First-principles data

formula  symmetry  system  theory  remark  result  experiment
BaMg2Te3  C2/m  -  DFT-r2SCAN  -  density 4.11 g/cm³; energy above competing phases 88 meV/atom; cohesive energy 3.37 eV/atom  -
MoSiO5  P4/n  -  DFT-HSE06  -  computed least direct gap 4.01 eV  -
AgInGe2As4  I-4  -  DFT-r2SCAN  -  density 5.57 g/cm³; energy above competing phases 45 meV/atom; cohesive energy 3.16 eV/atom; states at Fermi level 0.00 per eV per atom  -
HfTa2W3  R3m  -  DFT-r2SCAN  -  net moment 0.00 μB/atom  -
CaY6Co7C7  P4_2/mmc  -  DFT-r2SCAN  -  density 5.49 g/cm³; energy above competing phases 35 meV/atom; cohesive energy 5.69 eV/atom; states at Fermi level 0.48 per eV per atom  -
Ba3CaO4  Amm2  -  AFQMC on the volume (with the RPA's size correction and r²SCAN's curve)  -  bulk modulus by AFQMC 72 GPa; volume by AFQMC 20.00 Å³ per atom  -
Ta5WAs3  Pnnm  -  DFT-r2SCAN  -  volume 16.7 Å³/atom  -
CaZrWN4  P-1  -  DFT-r2SCAN  -  computed least direct gap 2.67 eV  -
LaGaO2  Cmcm  without spin polarization  DFT-r2SCAN  -  energy of formation -2.66 eV/atom  -
Mg13Cd2Zn3Ni3O21  Cm  -  r²SCAN+U  -  computed band gap 2.38 eV  -
MgNiGe3As4  P2_1  -  r²SCAN+rVV10  -  density 5.62 g/cm³; energy above competing phases 275 meV/atom; cohesive energy 3.45 eV/atom; states at Fermi level 0.33 per eV per atom  -
SrSi2-type BaSi2  -  -  r²SCAN+rVV10  -  volume 25.2 Å³/atom  BaSi2 (P-3m1): volume 25.20 Å³/atom (diffraction)
CrMo2O6  P2_1/c  -  r²SCAN+U  -  net moment 0.67 μB/atom  -
delafossite EuCuO2  -  -  DFT-r2SCAN  -  volume 16.4 Å³/atom  volume 16.23 Å³/atom (diffraction)
AlGe5Bi2  Cm  -  r²SCAN+rVV10  -  energy of formation 0.05 eV/atom  -
CuIn2WO4  P2/m  -  DFT-r2SCAN  -  energy of formation -1.50 eV/atom  -
MgSn2VO6  R3  -  r²SCAN+U  -  shear modulus 82 GPa; Young's modulus 212 GPa  -
LaGeO2(PO4)  P-1  -  r²SCAN+rVV10  -  energy of formation -2.79 eV/atom  -
BaPdSc2O6  P63/mcm  -  DFT-r2SCAN  -  volume 15.9 Å³/atom  -
LaAuS  P4/nmm  -  r²SCAN+rVV10  -  states at Fermi level 0.30 per eV per atom  -
Ir2PdGe  Pmc2_1  -  DFT-r2SCAN  -  energy of formation -0.21 eV/atom  -
K2Fe2Cl7  Imma  -  r²SCAN+U+rVV10  the magnetic order is undecided  net moment 0.09 μB/atom  -
HfNiGa  P-62m  -  DFT-r2SCAN  -  density 11.26 g/cm³; energy above competing phases -65 meV/atom; cohesive energy 5.31 eV/atom; states at Fermi level 0.25 per eV per atom  -
DyYbHf  P312  -  DFT-r2SCAN  -  density 9.52 g/cm³; states at Fermi level 1.09 per eV per atom  -